DFT-HSE06 predicts that tetragonal As1 Cu1 Ga2 Se2 (#119) has a strong-absorption edge at α = 10 × 10⁴ cm⁻¹ of 2.123 eV, a 589 nm reflectivity of 29.89 %, an index of refraction n for 589 nm light of 3.347, an optical constant k at λ = 589 nm of 0.446, an index of refraction n for 193 nm light of 2.677 and an optical constant k at λ = 193 nm of 2.298. PBEsol0 gives tetragonal Ag1 Ba1 Hf1 K1 S4 (#112) a strong-absorption edge at α = 10 × 10⁴ cm⁻¹ of 4.229 eV, a 589 nm reflectivity of 14.14 %, an index of refraction n for 589 nm light of 2.205, an optical constant k at λ = 589 nm of 0.000, an index of refraction n for 193 nm light of 2.260 and an optical constant k at λ = 193 nm of 1.223. DFT-PBEsol gives orthorhombic Ac1 Ba2 Br2 La1 O4 (#38) a strong-absorption edge at α = 10 × 10⁴ cm⁻¹ of 4.593 eV, a 589 nm reflectivity of 13.68 %, an index of refraction n for 589 nm light of 2.174, an optical constant k at λ = 589 nm of 0.000, an index of refraction n for 193 nm light of 2.540 and an optical constant k at λ = 193 nm of 1.236. DFT-PBEsol gives monoclinic Hf2 O8 Pb2 Zr1 (#12) a strong-absorption edge at α = 10 × 10⁴ cm⁻¹ of 3.865 eV, a 589 nm reflectivity of 16.73 %, an index of refraction n for 589 nm light of 2.384, an optical constant k at λ = 589 nm of 0.000, an index of refraction n for 193 nm light of 2.141 and an optical constant k at λ = 193 nm of 1.645. DFT-r2SCAN predicts that trigonal zinc(II) oxide (ZnO) (#156) (+2.4% uniaxial strain along [11-20]) has a strong-absorption edge at α = 10 × 10⁴ cm⁻¹ of 3.027 eV, a 589 nm reflectivity of 12.62 %, an index of refraction n for 589 nm light of 2.047, an optical constant k at λ = 589 nm of 0.294, an index of refraction n for 193 nm light of 2.014 and an optical constant k at λ = 193 nm of 0.413. Experimentally, unstrained ZnO (P63mc) has a refractive index of 2.02 (average, white pigment). WC gives tetragonal magnesium germanium phosphide (MgGeP2) (#122) a strong-absorption edge at α = 10 × 10⁴ cm⁻¹ of 2.104 eV, a 589 nm reflectivity of 40.85 %, an index of refraction n for 589 nm light of 4.492, an optical constant k at λ = 589 nm of 0.468, an index of refraction n for 193 nm light of 1.476 and an optical constant k at λ = 193 nm of 2.530. mBEEF predicts that chalcopyrite AGS (+3.6% biaxial strain in the (100) plane) has a strong-absorption edge at α = 10 × 10⁴ cm⁻¹ of 2.796 eV, a 589 nm reflectivity of 21.13 %, an index of refraction n for 589 nm light of 2.691, an optical constant k at λ = 589 nm of 0.155, an index of refraction n for 193 nm light of 2.399 and an optical constant k at λ = 193 nm of 1.365. In experiments on unstrained AgGaS2 (chalcopyrite, I-42d), the refractive index is 2.32. DFT-PBEsol predicts that In4AlP4Sb (Imm2) (+3% biaxial strain in the (001) plane) has a strong-absorption edge at α = 10 × 10⁴ cm⁻¹ of 1.722 eV, a 589 nm reflectivity of 39.08 %, an index of refraction n for 589 nm light of 4.090, an index of refraction n for 193 nm light of 0.989 and an optical constant k at λ = 193 nm of 2.327. GW (G₀W₀@r2SCAN) predicts that CuCd2GaSe4 (Pmn21) has a strong-absorption edge at α = 10 × 10⁴ cm⁻¹ of 2.502 eV, a 589 nm reflectivity of 23.31 %, an index of refraction n for 589 nm light of 2.845, an index of refraction n for 193 nm light of 2.204 and an optical constant k at λ = 193 nm of 1.702. r2SCAN+D3(BJ) gives orthorhombic sulfur(IV) oxide (SO2) (#41) (+1.6% uniaxial strain along [100], other dimensions held) a strong-absorption edge at α = 10 × 10⁴ cm⁻¹ of 3.829 eV, a 589 nm reflectivity of 7.734 %, an index of refraction n for 589 nm light of 1.770, an optical constant k at λ = 589 nm of 0.000, an index of refraction n for 193 nm light of 1.197 and an optical constant k at λ = 193 nm of 0.049. When SO2 (Aea2) is measured, the refractive index is 1.48 (film, at 670 nm, 85 K, two-angle laser interferometry). r2SCAN+D3(BJ) predicts that GaAlSe2 (P-6m2) (-1% biaxial strain in the (0001) plane) has a strong-absorption edge at α = 10 × 10⁴ cm⁻¹ of 3.148 eV, a 589 nm reflectivity of 23.80 %, an index of refraction n for 589 nm light of 2.905, an optical constant k at λ = 589 nm of 0.002, an index of refraction n for 193 nm light of 1.904 and an optical constant k at λ = 193 nm of 2.302. PBE0 predicts that orthorhombic Br3 I3 K2 S1 (#42) has a strong-absorption edge at α = 10 × 10⁴ cm⁻¹ of 2.512 eV, a 589 nm reflectivity of 24.27 %, an index of refraction n for 589 nm light of 2.942, an optical constant k at λ = 589 nm of 0.007, an index of refraction n for 193 nm light of 1.438 and an optical constant k at λ = 193 nm of 0.030. DD-r2SCANH gives orthorhombic Au1 Cl1 S2 (#20) (+1% uniaxial strain along [100]) a strong-absorption edge at α = 10 × 10⁴ cm⁻¹ of 2.252 eV, a 589 nm reflectivity of 33.55 %, an index of refraction n for 589 nm light of 3.749, an optical constant k at λ = 589 nm of 0.125, an index of refraction n for 193 nm light of 2.242 and an optical constant k at λ = 193 nm of 0.978. DFT-HSE06 gives scheelite-type SrZnF4 a strong-absorption edge at α = 10 × 10⁴ cm⁻¹ of 8.446 eV, a 589 nm reflectivity of 3.186 %, an index of refraction n for 589 nm light of 1.435, an optical constant k at λ = 589 nm of 0.000, an index of refraction n for 193 nm light of 1.521 and an optical constant k at λ = 193 nm of 0.000. When it is measured, the refractive index is 1.455 (at 589 nm, mean index of uniaxial crystal). LAK gives CdHfSi2O7 (C2) a strong-absorption edge at α = 10 × 10⁴ cm⁻¹ of 5.734 eV, a 589 nm reflectivity of 7.993 %, an index of refraction n for 589 nm light of 1.788, an optical constant k at λ = 589 nm of 0.000, an index of refraction n for 193 nm light of 2.246 and an optical constant k at λ = 193 nm of 0.370. r2SCAN+D3(BJ) predicts that monoclinic Ag1 Nb1 S3 (#11) has a strong-absorption edge at α = 10 × 10⁴ cm⁻¹ of 1.092 eV, a 589 nm reflectivity of 35.58 %, an index of refraction n for 589 nm light of 3.192, an optical constant k at λ = 589 nm of 1.499, an index of refraction n for 193 nm light of 1.583 and an optical constant k at λ = 193 nm of 1.749. DFT-r2SCAN predicts that hexagonal Cl2 I1 Li1 (#194) (at 2 GPa) has a strong-absorption edge at α = 10 × 10⁴ cm⁻¹ of 3.564 eV, a 589 nm reflectivity of 15.11 %, an index of refraction n for 589 nm light of 2.271, an optical constant k at λ = 589 nm of 0.042, an index of refraction n for 193 nm light of 1.544 and an optical constant k at λ = 193 nm of 0.616. DFT (LDA) gives 2H-tungsten telluride (at 1 GPa) a strong-absorption edge at α = 10 × 10⁴ cm⁻¹ of 1.384 eV, a 589 nm reflectivity of 47.38 %, an index of refraction n for 589 nm light of 4.838, an optical constant k at λ = 589 nm of 1.641, an index of refraction n for 193 nm light of 1.601 and an optical constant k at λ = 193 nm of 2.076. TASK gives cubic calcium titanium sulfide (CaTiS3) (#221) (remark: doubtful: so small a gap may close between the k-points) a strong-absorption edge at α = 10 × 10⁴ cm⁻¹ of 1.112 eV, a 589 nm reflectivity of 42.01 %, an index of refraction n for 589 nm light of 4.162, an optical constant k at λ = 589 nm of 1.436, an index of refraction n for 193 nm light of 1.215 and an optical constant k at λ = 193 nm of 1.331. MN12-SX gives As2SSe2 (C2/m) (at 0.5 GPa) (remark: doubtful) a strong-absorption edge at α = 10 × 10⁴ cm⁻¹ of 1.694 eV. DFT-r2SCAN gives rhombohedral Be1 S3 Te1 Zn3 (#160) a strong-absorption edge at α = 10 × 10⁴ cm⁻¹ of 3.720 eV, a 589 nm reflectivity of 20.67 %, an index of refraction n for 589 nm light of 2.667, an optical constant k at λ = 589 nm of 0.041, an index of refraction n for 193 nm light of 2.632 and an optical constant k at λ = 193 nm of 2.515. DFT-PBEsol predicts that tetragonal Ca1 O4 Ru1 (#141) has a strong-absorption edge at α = 10 × 10⁴ cm⁻¹ of 0.787 eV, a 589 nm reflectivity of 17.25 %, an index of refraction n for 589 nm light of 2.369, an optical constant k at λ = 589 nm of 0.318, an index of refraction n for 193 nm light of 1.843 and an optical constant k at λ = 193 nm of 1.159. EV93 gives orthorhombic perovskite cadmium titanium oxide (#62) a strong-absorption edge at α = 10 × 10⁴ cm⁻¹ of 2.734 eV, a 589 nm reflectivity of 23.97 %, an index of refraction n for 589 nm light of 2.919, an optical constant k at λ = 589 nm of 0.000, an index of refraction n for 193 nm light of 1.870 and an optical constant k at λ = 193 nm of 1.321. mTASK gives 4H-tin(IV) sulfide (+2% uniaxial strain along [11-20], other dimensions held) a strong-absorption edge at α = 10 × 10⁴ cm⁻¹ of 3.906 eV, a 589 nm reflectivity of 17.84 %, an index of refraction n for 589 nm light of 2.463, an optical constant k at λ = 589 nm of 0.000, an index of refraction n for 193 nm light of 2.673 and an optical constant k at λ = 193 nm of 0.892. In the lab, unstrained SnS2 (P-3m1) shows a refractive index of 2.85 (at 589 nm, middle principal value). DFT-HSE06 gives post-perovskite magnesium metasilicate (-1% biaxial strain in the (001) plane) a strong-absorption edge at α = 10 × 10⁴ cm⁻¹ of 8.706 eV, a 589 nm reflectivity of 6.796 %, an index of refraction n for 589 nm light of 1.705, an optical constant k at λ = 589 nm of 0.000, an index of refraction n for 193 nm light of 1.831 and an optical constant k at λ = 193 nm of 0.000. Experiment gives unstrained MgSiO3 (amorphous) a refractive index of 1.5802 (at 589 nm, glass). DFT-PBEsol gives tetragonal Cd1 Hg1 Se8 Si2 Tl4 (#111) (on the lattice of Tl4CdHgSi2Te8) a strong-absorption edge at α = 10 × 10⁴ cm⁻¹ of 1.700 eV, a 589 nm reflectivity of 32.23 %, an index of refraction n for 589 nm light of 3.360, an index of refraction n for 193 nm light of 1.620 and an optical constant k at λ = 193 nm of 1.908. DFT-PBEsol gives tetragonal Li2 Mg1 S4 Si1 (#121) (on the lattice of MgLi2SiSe4) a strong-absorption edge at α = 10 × 10⁴ cm⁻¹ of 3.682 eV, a 589 nm reflectivity of 15.47 %, an index of refraction n for 589 nm light of 2.296, an optical constant k at λ = 589 nm of 0.000, an index of refraction n for 193 nm light of 2.645 and an optical constant k at λ = 193 nm of 1.496. AK13 gives γ-germanium(IV) nitride (-2.4% biaxial strain in the (110) plane) a strong-absorption edge at α = 10 × 10⁴ cm⁻¹ of 4.791 eV, a 589 nm reflectivity of 17.15 %, an index of refraction n for 589 nm light of 2.414, an optical constant k at λ = 589 nm of 0.000, an index of refraction n for 193 nm light of 2.993 and an optical constant k at λ = 193 nm of 0.697. When unstrained Ge3N4 (Fd-3m) is measured, the refractive index is 2.4 (Brillouin scattering combined with laser ultrasonics). MGGAC predicts that MgC2 (P42/mnm) (-0.8% biaxial strain in the (001) plane) has a strong-absorption edge at α = 10 × 10⁴ cm⁻¹ of 5.327 eV, a 589 nm reflectivity of 12.13 %, an index of refraction n for 589 nm light of 2.069, an optical constant k at λ = 589 nm of 0.000, an index of refraction n for 193 nm light of 2.662 and an optical constant k at λ = 193 nm of 0.958. B3LYP gives monoclinic Cr1 H6 Na3 (#12) (-1.5% biaxial strain in the (001) plane) a strong-absorption edge at α = 10 × 10⁴ cm⁻¹ of 6.005 eV, a 589 nm reflectivity of 7.188 %, an index of refraction n for 589 nm light of 1.733, an optical constant k at λ = 589 nm of 0.000, an index of refraction n for 193 nm light of 2.460 and an optical constant k at λ = 193 nm of 0.794. DD-r2SCANH gives tetragonal Ag1 Nb1 O6 W1 (#113) a strong-absorption edge at α = 10 × 10⁴ cm⁻¹ of 4.496 eV, a 589 nm reflectivity of 15.51 %, an index of refraction n for 589 nm light of 2.300, an optical constant k at λ = 589 nm of 0.000, an index of refraction n for 193 nm light of 2.214 and an optical constant k at λ = 193 nm of 1.249. PBE0 gives double perovskite Ba2MgMoO6 a strong-absorption edge at α = 10 × 10⁴ cm⁻¹ of 4.800 eV, a 589 nm reflectivity of 13.54 %, an index of refraction n for 589 nm light of 2.165, an optical constant k at λ = 589 nm of 0.000, an index of refraction n for 193 nm light of 1.735 and an optical constant k at λ = 193 nm of 1.134.